Calculated properties

compound & space group & case & measured & theory & remark & result \\
\hline
InGaP2 & P3m1 & +2.4% biaxial strain in the (0001) plane, other dimensions held & unstrained InGaP2 (alloy, F-43m): highest zone-centre phonon = 372 cm⁻¹ (infrared transmission) & PET-MAD-S 1.6 (machine-learned potential) & without LO-TO splitting & highest phonon wavenumber at q = 0 (without LO–TO splitting) 336 1/cm \\
Si$_2$SeCTe$_5$ & P3m1 & P = 1 GPa & - & rev-vdW-DF2 & - & computed E$_{gap}$ 0.0 eV \\
GaNaO$_2$ & R$\bar{3}$m & - & GaNaO2 (β-NaFeO2 type, Pna21): density = 3.91 g/cm³ & PBEsol & - & density 5.010 g cm⁻³; mean distance to the closest neighbouring atom 2.109 Å; lattice parameter a 2.990 Å; c 16.02 Å; mean Ga-site bond distance (CN = 4) 2.025 Å \\
Al$_6$As$_5$Sb & P3m1 & (0001) plane strained biaxially by -0.5% & - & HSE06@PBE & - & computed min. direct gap 1.343 eV \\
TiPbI$_6$ & R3 & - & - & vdW-DF2 & - & compression modulus 17 GPa \\
Mn$_3$TiP$_4$O$_{16}$ & Pm & - & - & PBE+U & - & largest atomic spin magnetic moment 4.600 μB \\
MnPdTe$_2$Se$_2$ & P2/m & - & - & PBEsol & - & computed E$_{gap}$ 0.0 eV \\
AuNaH$_2$O$_2$ & Pm & - & - & PBE & - & N(E) within ~0.2 eV of E$_F$ 0.108 states/eV per atom \\
GeO & Cmce & - & - & optB88-vdW & - & conduction-band effective mass 0.40 m₀ \\
BiLa$_2$FeO$_6$ & R$\bar{3}$ & - & - & r2SCAN & - & net magnetization 0.5 Bohr magnetons per atom \\
Ru & - & - & shear modulus = 172 GPa, Young's modulus = 422 GPa (hcp), C11 = 562.6 GPa (hcp, single crystal, 298 K), C12 = 187.4 GPa (hexagonal, single crystal, 293 K, ultrasonic) & r2SCAN & - & N(E) within ~0.2 eV of E$_F$ 0.786 states/eV per atom; mean carrier speed at the Fermi energy 6.680 10⁵ m/s; Hill-averaged shear modulus G$_H$ 212.4 GPa; Young's modulus E in the Hill approximation 527.3 GPa; stiffness matrix element C11 613.4 GPa; stiffness matrix element C12 192.6 GPa \\
beta′-AgZn & Pm$\bar{3}$m & - & - & PBEsol & doubtful & mean carrier speed at the Fermi energy 14.14 10⁵ m/s \\